Simulation summary

Calculations on the (100) surface of CoPd (C2/m) (4.4 Å film) with PBE yield a vacuum work function of 4.94 eV.
With r2SCAN, we obtain for a (11-20) film of CaSi2 (about 8 Å thick) a calculated band gap of 0.00 eV.
With LDA, we obtain for BaSrZrTiO₆ (F-43m, No. 216) (remark: doubtful: the cell and its end members may not have kept one structure) a Ba₂ZrTiO₆–Sr₂ZrTiO₆ mixing energy (Fm-3m endmembers as reference) of 4.879 meV per atom.
With PBEsol, we obtain for MgZnAl₄O₈ (F-43m, No. 216) an ε∞ (isotropic average) of 3.272.
With r2SCAN, we obtain for TiW₇ (Cmmm, No. 65) a mean density of states in a window of roughly ±0.2 eV centred on EF of 0.525 states/eV per atom.
With PBEsol, we obtain for WSnS₂Te₂ (110) (Imm2, No. 44) (slab thickness = 10.7 Å) an E_surf of 0.24 J/m^2.
Calculations on CaMg₂Sb₂ (10-11) (P-3m1, No. 164) (slab thickness = 14.2 Å) with rSCAN yield a VBM depth below vacuum of 5.19 eV.
With PBEsol, we obtain for substitutional bismuth on the sulfur site in NaLuS₂ (sodium lutetium sulfide) (R-3m, No. 166) (substituted fraction x = 1/14) a total spin magnetic moment of the cell of 0.999 μB and a highest spin moment of any atom of 0.303 μB.
With LDA, we obtain for ZrSnTe (P4/nmm, No. 129) a unit-cell parameter a of 4.019 Å and a unit-cell edge length c of 8.624 Å. Experimentally, it has a = 4.06, c = 8.705 Å (single crystal, 296 K, single-crystal X-ray diffraction).
Calculations on InGa₂Al₃N₆ (Cm, No. 8) with PBE yield a unit-cell parameter a of 16.83 Å, a lattice constant b of 3.222 Å and a unit-cell edge length c of 5.238 Å.
Calculations on a sheet of InGaSe2 (R3m) (3 layers) with r2SCAN+D4 (remark: doubtful) yield an E_vac − E_CBM of 4.81 eV.
Calculations on In₃P₂As (11-20) (P3m1, No. 156) (slab thickness = 8.4 Å) with r2SCAN yield an E_vac − E_CBM of 3.89 eV.
With PBE0@PBE, we obtain for Ca₂PbF₆ (10-10) (P-3m1, No. 164) (slab thickness = 7.0 Å) a calculated smallest direct gap of 7.178 eV.
Calculations on a neutral lithium antisite on the gold site in Li₃Au (Fm-3m, No. 225) (Au-rich case, periodic cell with 32 atoms) with MS2 (remark: doubtful: it includes the strain energy of another functional's geometry) yield an energy of formation of 2.03 eV.
Calculations on Ga₂TeSe (P-6m2, No. 187) with PBE+D3(BJ) yield a formation enthalpy of -0.41 eV atom⁻¹.
With LDA, we obtain for TiAl₂ (Cmcm, No. 63) a mean density of states in a window of roughly ±0.2 eV centred on EF of 0.718 states/eV per atom.
Calculations on ScZn₃ (P6₃/mmc, No. 194) with PBE yield a mean density of states in a window of roughly ±0.2 eV centred on EF of 0.470 states/eV per atom.
With PET-OMat-S (machine-learned potential), we obtain for substitutional germanium on the phosphorus site in Al₂PAs (P3m1, No. 156) (biaxial ε∥ = +1.2% on (0001), doping level 1/9) a ΔE_sub of 1.80 eV.
With PBE+D3(BJ), we obtain for Si₂CGe (Pmn2₁, No. 31) a formation enthalpy of 0.27 eV atom⁻¹.
Calculations on SrCaH₄ (100) (Pmn2₁, No. 31) (slab thickness = 7.5 Å) with PBE yield an E_vac − E_CBM of 1.22 eV.
Calculations on ZrTiSi2 (Pmn21) with PBEsol yield a bulk modulus B0 of 153 GPa.
Calculations on GaAlAs₂ (010) (Pmc2₁, No. 26) (slab thickness = 13.8 Å) with PBE0@PBE yield a calculated band gap of 2.54 eV.
Calculations on TiTaC₂ (11-20) (R-3m, No. 166) (slab thickness = 9.3 Å) with PBEsol yield a mean nearest-neighbour distance of 2.124 Å, a film thickness measured between the outermost atomic centers of 7.734 Å and a separation of the closest pair of atoms of 2.048 Å.
Calculations on Hf₂ZrS₃ (R32, No. 155) with PBE yield a calculated density of 8.654 g/cm³, a mean nearest-neighbour distance of 2.614 Å, a unit-cell parameter a of 5.911 Å, a unit-cell edge length c of 10.36 Å, a mean nearest-neighbour (NN) distance of hafnium for a coordination number of 6 of 2.616 Å and a mean nearest-neighbour (NN) distance of zirconium for a coordination number of 6 of 2.626 Å.